DFT results

Q: What does DFT-PBE give for MgBi2SnO6 (space group Cm) (at 7.5 GPa)?
A: The calculated E<sub>gap</sub> is 2.64 eV.

Q: What does DFT-PBEsol give for monoclinic Ba<sub>2</sub>TiOF<sub>6</sub> (space group Cc, no. 9) (+1.5% uniaxial strain along [010])?
A: The mean atomic volume is 15.3 Å^3/atom.
When unstrained Ba2TiOF6 (Cc) is measured, the volume is 15.49 Å³/atom (diffraction).

Q: What does MACE-MPA-0 (machine-learned potential) give for In2TlAlSb4 (space group P-4m2)?
A: The incompressibility is 42 GPa.

Q: What does DFT (LDA) give for orthorhombic MoAg (space group Cmmm, no. 65)?
A: The average DOS within approximately ±0.2 eV of the Fermi level is 0.658 states/eV per atom and the mean Fermi velocity ⟨v<sub>F</sub>⟩ is 5.876 10⁵ m/s.

Q: What does hybrid DFT (HSE06) give for a two-dimensional (2D) nanosheet of BiAsSe<sub>2</sub>Te?
A: The calculated E<sub>gap</sub> is 1.26 eV.

Q: What does rSCAN give for CaNb2O6 (space group P42/mnm)?
A: The direction-averaged hole mass m<sub>h</sub> (harmonic mean) is 2.396 m0.

Q: What does PBE+D3(BJ) give for orthorhombic TaWMo<sub>2</sub>S<sub>8</sub> (space group Pmm2, no. 25) (+3.6% uniaxial strain along [100])?
A: The mean atomic volume is 18.0 Å^3/atom.

Task: estimate the DFT-PBE result for a two-dimensional (2D) nanosheet of W<sub>2</sub>MoS<sub>6</sub> (+1.2% uniaxial strain along a shortest lattice vector) (remark: doubtful).
Answer: direction-averaged hole mass m<sub>h</sub> (harmonic mean) 0.450 m0

Q: What does DFT-PBE give for hexagonal Zr<sub>5</sub>FeAs<sub>3</sub> (space group P6<sub>3</sub>/mcm, no. 193)?
A: The lattice constant a is 8.253 Å and the unit-cell edge length c is 5.614 Å.

Task: estimate the DFT (r2SCAN) result for cubic La<sub>2</sub>TiVO<sub>6</sub> (space group Fm-3m, no. 225).
Answer: E<sub>f</sub> -3.43 eV/atom

Q: What does DFT (r2SCAN) give for tetragonal ZrNbO<sub>4</sub> (space group P-4m2, no. 115) (-0.75% biaxial strain in the (001) plane)?
A: The mean atomic volume is 10.8 Å^3/atom.

Q: What does PET-OMAD-S (machine-learned potential) give for hexagonal Pd<sub>2</sub>Ge (space group P6<sub>3</sub>/mmc, no. 194) (at 12 GPa)?
A: The mean atomic volume is 13.7 Å^3/atom.

Task: estimate the WC result for cubic rubidium hexabromostannate(IV).
Answer: calculated minimum direct band gap 1.080 eV

Q: What does GLLB-SC give for a two-dimensional (2D) nanosheet of ordered Sn<sub>0.375</sub>Ge<sub>0.625</sub>S<sub>0.5</sub>Se<sub>0.5</sub> (+3% biaxial strain in its plane)?
A: The calculated E<sub>gap</sub> is 1.80 eV.

Q: What does DFT-PBE give for Ta2O5 (space group C2/m) (+2% biaxial strain in the (100) plane, other dimensions held)?
A: The mean nearest-neighbour distance is 1.900 Å, the smallest first-neighbour distance of oxygen is 1.871 Å and the largest O–ligand distance in the first coordination shell is 2.090 Å.

Task: estimate the RPBE result for tetragonal Ba<sub>2</sub>RuNbO<sub>6</sub> (space group P4/mmm, no. 123).
Answer: magnetic moment 0.13 Bohr magnetons per atom

Task: estimate the revPBE result for cubic Au<sub>4</sub>OS (space group P-43m, no. 215).
Answer: direction-averaged hole mass m<sub>h</sub> (harmonic mean) 0.291 m0

Task: estimate the DFT (LDA) result for alpha-lithium metagallate (space group R-3m, no. 166).
Answer: calculated E<sub>gap</sub> 4.07 eV
Experiment gives LiGaO2 (Pna21) a band gap of 5.2 eV.

Task: estimate the HSE06@PBE result for orthorhombic BC<sub>2</sub>N (space group P222<sub>1</sub>, no. 17).
Answer: calculated E<sub>gap</sub> 3.39 eV
When BC2N (phase not stated) is measured, the band gap is 2.0 eV.

Task: estimate the DFT-PBEsol result for a two-dimensional (2D) nanosheet of RuMnCl<sub>6</sub> (remark: doubtful).
Answer: magnetic moment 0.38 Bohr magnetons per atom

Q: What does DFT-PBEsol give for cubic GdPtHgAg (space group F-43m, no. 216)?
A: The average DOS within approximately ±0.2 eV of the Fermi level is 0.578 states/eV per atom, the mean Fermi velocity ⟨v<sub>F</sub>⟩ is 6.166 10⁵ m/s, the spin polarization near the Fermi level is -0.68 % and the largest on-site spin moment is 6.972 Bohr magnetons.

Q: What does DFT-PBEsol give for monoclinic In<sub>3</sub>GaAl<sub>2</sub>N<sub>6</sub> (space group Cm, no. 8) (+2.4% biaxial strain in the (001) plane)?
A: The direction-averaged hole mass m<sub>h</sub> (harmonic mean) is 0.356 m0, the elastic strain energy is 11.82 meV atom⁻¹ and the direction-averaged in-plane stress σ<sub>ip</sub> (positive for tension) is 6.022 GPa.

Q: What does PBE+U give for orthorhombic AgV<sub>5</sub>O<sub>8</sub> (space group Pmna, no. 53)?
A: The E<sub>f</sub> is -2.17 eV/atom.

Task: estimate the DFT (r2SCAN) result for monoclinic ordered PtPdGe<sub>0.5</sub>Si<sub>0.5</sub> (space group Cm, no. 8) (+2.4% uniaxial strain along [010]) (remark: doubtful).
Answer: elastic strain energy 2.977 meV atom⁻¹

Q: What does LAK give for HfV2Si6 (space group C222)?
A: The average DOS within approximately ±0.2 eV of the Fermi level is 0.275 states/eV per atom.

Q: What does PBE+D3(BJ) give for Sn3S4Se2 (space group P-3m1) (+1.5% biaxial strain in the (0001) plane, other dimensions held)?
A: The calculated E<sub>gap</sub> is 0.82 eV.

Task: estimate the DFT-PBE result for NaCl-type terbium(III) nitride (+1.6% uniaxial strain along [111], other dimensions held).
Answer: mean Fermi velocity ⟨v<sub>F</sub>⟩ 0.834 10⁵ m/s, largest on-site spin moment 5.872 Bohr magnetons, elastic strain energy 3.034 meV atom⁻¹ and uniaxial stress (tension positive) 4.548 GPa
In experiments on unstrained TbN (rock salt, Fm-3m), the ordered moment is 7 μB (for Tb).

Q: What does CHGNet 0.3.0 (machine-learned potential) give for tetragonal LaGdV<sub>2</sub>O<sub>6</sub> (space group P4/mmm, no. 123) (remark: not the ground state; without LO-TO splitting)?
A: The highest Γ-point phonon frequency is 564 cm-1.

Task: estimate the DFT (r2SCAN) result for AuPd3 (space group Pm-3m) (on the lattice of AuCu3) (remark: without LO-TO splitting).
Answer: highest Γ-point phonon frequency 301 cm-1

Q: What does PBE+D3(BJ) give for tetragonal Ba<sub>8</sub>As<sub>4</sub>OH<sub>2</sub> (space group I4/mmm, no. 139)?
A: The mean atomic volume is 31.3 Å^3/atom.

Q: What does LAK give for cubic Si<sub>5</sub>C<sub>3</sub> (space group P-43m, no. 215) (at 2 GPa)?
A: The calculated E<sub>gap</sub> is 0.00 eV.

Task: estimate the DFT-PBEsol result for hexagonal ZrAg<sub>3</sub>B<sub>2</sub> (space group P6/mmm, no. 191) (on the lattice of ZrCo3B2).
Answer: average DOS within approximately ±0.2 eV of the Fermi level 0.312 states/eV per atom